DFT results

Formula & Symmetry & Case & Functional & Result & measured \\
\hline
orthorhombic tridymite (silicon dioxide) & C222_1, no. 20 & - & non-SCC DFTB (tight binding) & volume 13.9 Å³ per atom & volume 15.08 Å³/atom (diffraction) \\
C2In2TaTi3 & P3m1, no. 156 & - & GAM & volume 15.1 Å³ per atom & - \\
As2Ba3BiNa3 & P-62m, no. 189 & pressure: 3 GPa & GLLB-SC & mean electron mass 0.31 electron masses & - \\
LuP5Y4 & I4/m, no. 87 & (001) plane strained biaxially by +3%, remaining dimensions unchanged & HSE06 hybrid DFT & calculated band gap 0.00 eV & - \\